First-principles data

DFT (PBE) predicts that TiTa2Nb2Ru5 [P4/mmm] (under biaxial strain of +1.5% in the (001) plane) has an electronic DOS in a window of about ±0.2 eV centered on the Fermi energy of 1.025 states/eV per atom, an elastic strain energy of 6.021 meV/atom and an average in-plane normal stress (+ tensile, − compressive) of 4.084 GPa.
DFT (PBEsol) predicts that CaSrSn2O6 [P4/mmm] (at 6 GPa) has a conduction-band effective mass of 0.23 m₀.
SCAN gives BaSrTiNbO6 [F-43m] (in the BaSrHfNbO6 lattice) an electronic DOS in a window of about ±0.2 eV centered on the Fermi energy of 0.234 states/eV per atom.
DFT (PBE) predicts that CoZnO2 [P3m1] (under biaxial strain of +1.5% in the (0001) plane) (remark: not the ground state; doubtful) has an electronic DOS in a window of about ±0.2 eV centered on the Fermi energy of 0.358 states/eV per atom and a DOS spin polarization near E_F of -95.91 %.
DFT (PBE) gives a sheet of Sb2S3 a CBM depth below vacuum of 5.20 eV.
PET-OMat-S (machine-learned potential) predicts that ZrNiH2 [Cmmm] (remark: without LO-TO splitting) has a highest phonon wavenumber at q = 0 (without LO–TO splitting) of 1209 1/cm.
DFT (PBEsol) predicts that CoNiAl2 [P21] (-1% axial strain in the [100] direction) has a volume of 11.8 Å3/atom.
optB88-vdW gives Sr6SnPbO2 [P4/mmm] (ordered P4/mmm structure with 67% unlike-atom pairs) a calculated electronic band gap of 0.00 eV.
DFT (PBE) predicts that Ru2CoAg [Pmmm] (remark: doubtful) has a net spin moment of 0.24 μB per atom.
MACE-MPA-0 (machine-learned potential) predicts that Sn3HfO8 [P2] has a formation energy from the elements of -2.27 eV per atom.
PET-MAD-S 1.6 (machine-learned potential) predicts that Cs4SnS4 [P-43m] has a lowest zone-center optical phonon frequency (negative if imaginary) of 42.69 1/cm.
PBE+D3 gives CdHgSbF [P-6m2] an electronic DOS in a window of about ±0.2 eV centered on the Fermi energy of 0.196 states/eV per atom and a mean magnitude of the group velocity on the Fermi surface of 5.979 10⁵ m/s.
HSE06 hybrid DFT gives an atomically thin sheet of PtTaVS6 a calculated electronic band gap of 0.00 eV.
r2SCAN meta-GGA predicts that Sn2SiGe3 [P3m1] (-1.5% biaxial strain in the (0001) plane) has a cell parameter a of 4.123 Å, a lattice constant c of 20.85 Å, a density of 5.231 g cm⁻³, an average nearest-neighbor distance of 2.521 Å, a shortest Sn nearest-neighbour distance of 2.555 Å and a first-shell Sn bond distance (max.) of 2.666 Å.
When Al (Fm-3m) is measured, the longitudinal speed of sound is 6320 m/s (acoustic wave velocities), the transverse speed of sound is 3.04 km/s (polycrystal, 295 K) and the Debye temperature is 428 K (low-temperature value). CHGNet 0.3.0 (machine-learned potential) predicts that Al [Fm-3m] has a longitudinal wave velocity of the polycrystalline aggregate of 4.841 km s⁻¹, a transverse elastic wave velocity in the polycrystal of 1.857 km s⁻¹ and a Debye characteristic temperature from elastic data of 246.2 K.
HSE06@PBE predicts that ordered W0.5Mo0.5O3 [P21/m] (ordered P21/m structure with 33% unlike-atom pairs) has a calculated electronic band gap of 2.83 eV.
LAK gives Y2O2Se [P-3m1] (+2% uniaxial strain along [0001]) a conduction-band effective mass of 0.67 m₀.
PET-MAD-S 1.6 (machine-learned potential) gives Hf3ZrO8 [Pmm2] a volume of 11.2 Å3/atom.
PET-MAD-S 1.6 (machine-learned potential) gives WMoPt2 [Pm] (+1.5% uniaxial strain along [001]) an elastic strain energy of 2.991 meV/atom and a σ (uniaxial, tension positive) of 4.271 GPa.
MACE-MPA-0 (machine-learned potential) predicts that W7Co [Im-3m] has a longitudinal wave velocity of the polycrystalline aggregate of 5.068 km s⁻¹, a transverse elastic wave velocity in the polycrystal of 2.575 km s⁻¹ and a Debye characteristic temperature from elastic data of 344.2 K.
rSCAN predicts that Fe2CoPd [P-6m2] has a net spin moment of 2.01 μB per atom.
GFN1-xTB (tight binding) predicts that ordered WS0.25Se1.75 [P3m1] (under biaxial strain of -2% in the (0001) plane) has a volume of 18.0 Å3/atom.
In experiments on BaTiO3 (P4mm), the smallest direct gap is 3.05 eV (tetragonal, single crystal, 298 K, from k^2 extrapolation, optical absorption edge). HSE06 hybrid DFT gives tetragonal BaTiO3 [P4mm] a calculated min. direct gap of 3.740 eV.
PBE+D3(BJ) gives TaMoS4 [P-6m2] a lowest zone-center optical phonon frequency (negative if imaginary) of 27.22 1/cm.